First-principles data

| Crystal | Functional | Atomic volume [Å3/atom] | experiment |
|---|---|---|---|
| anticotunnite Li2S | DFT (r2SCAN) | 14.4 | Li2S (Fm-3m): volume = 15.62 Å³/atom (diffraction) |